Task: estimate the HSEsol result for LiNbO3-type zinc metagermanate.
Answer: calculated largest gap near EF 3.929 eV and calculated gap between the highest occupied and lowest unoccupied levels 3.929 eV

Task: estimate the HSE06 result for cubic barium hexaboride [Pm-3m].
Answer: calculated largest gap near EF 0.539 eV and calculated gap between the highest occupied and lowest unoccupied levels 0.539 eV

Measurements on undoped MnO2 (P42/mnm) find a band gap of 0.26 eV (powder).
Task: estimate the r2SCANh result for substitutional Fe on the Mn site (Fe_Mn) in cubic manganese dioxide [Fd-3m] (site fraction 1/8) (remark: not the ground state).
Answer: calculated largest gap near EF 1.951 eV, calculated gap between the highest occupied and lowest unoccupied levels 1.951 eV, total spin moment per cell 23 Bohr magnetons and maximum local spin moment 2.760 Bohr magnetons

In experiments on TiO2 (I41/amd), the optical gap is 3.2 eV (the edge, not the first allowed direct transition, at room temperature, by optical absorption).
Task: estimate the optB88-vdW result for anatase TiO2 [I41/amd].
Answer: calculated largest gap near EF 2.081 eV and calculated gap between the highest occupied and lowest unoccupied levels 2.081 eV

Q: What does HISS give for a neutral S antisite on the As site (S_As) in keutschite (AgCu2AsS4) (periodic cell with 40 atoms) (remark: doubtful)?
A: The calculated largest gap near EF is 0.891 eV.

Task: estimate the B3PW91 result for PbCd2Hg2Se5 [P1].
Answer: calculated largest gap near EF 1.761 eV and calculated gap between the highest occupied and lowest unoccupied levels 1.761 eV

As measured, CdSe0.4Te0.6 (alloy) has a band gap of 1.32 eV (minimum of gap versus composition).
Task: estimate the optB88-vdW result for monoclinic ordered CdSe0.4Te0.6 [Cm].
Answer: calculated largest gap near EF 0.327 eV and calculated gap between the highest occupied and lowest unoccupied levels 0.327 eV

Q: What does HSE06 give for a neutral O-site vacancy (V_O) (site 2 of 14) in alpha-yttrium pyrosilicate (periodic cell with 44 atoms)?
A: The calculated largest gap near EF is 4.022 eV and the calculated gap between the highest occupied and lowest unoccupied levels is 4.022 eV.

Q: What does r2SCAN0 give for tetragonal Na2CdSnS4 [I-4]?
A: The calculated largest gap near EF is 4.046 eV and the calculated gap between the highest occupied and lowest unoccupied levels is 4.046 eV.

Q: What does HSE06 give for orthorhombic WCl2Br2 [Immm]?
A: The calculated largest gap near EF is 1.109 eV and the calculated gap between the highest occupied and lowest unoccupied levels is 0.905 eV.

Q: What does DD-r2SCANH give for substitutional S on the O site (S_O) (site 1 of 3) in double perovskite MgLa2HfO6 (site fraction 1/24)?
A: The calculated largest gap near EF is 6.326 eV and the calculated gap between the highest occupied and lowest unoccupied levels is 6.326 eV.

Q: What does PBEsol give for Ga substituting for Al in Cs2Al2P2O9 [P-1] (1 in 4)?
A: The calculated largest gap near EF is 4.744 eV and the calculated gap between the highest occupied and lowest unoccupied levels is 4.744 eV.

In the lab, CdSe0.2Te0.8 (alloy, F-43m) shows a band gap of 1.43 eV (photoluminescence).
Q: What does HSE06 give for tetragonal ordered CdSe0.2Te0.8 [I-4m2]?
A: The calculated largest gap near EF is 1.410 eV and the calculated gap between the highest occupied and lowest unoccupied levels is 1.410 eV.

Q: What does r2SCAN+D3(BJ) give for rhombohedral Be2Zn5S4Se3 [R3m]?
A: The calculated largest gap near EF is 2.556 eV and the calculated gap between the highest occupied and lowest unoccupied levels is 2.556 eV.

Task: estimate the HSE06 result for Pb substituting for Fe in KFeO2 [I-42d] (1 in 8).
Answer: calculated largest gap near EF 1.519 eV, calculated gap between the highest occupied and lowest unoccupied levels 1.519 eV, total spin moment per cell 4 Bohr magnetons and maximum local spin moment 3.887 Bohr magnetons

Task: estimate the HSE06 result for a neutral S self-interstitial (S_i) in trigonal ordered NaNbSe1.5S0.5 [P3m1] (periodic cell with 32 atoms).
Answer: calculated largest gap near EF 0.962 eV and calculated gap between the highest occupied and lowest unoccupied levels 0.962 eV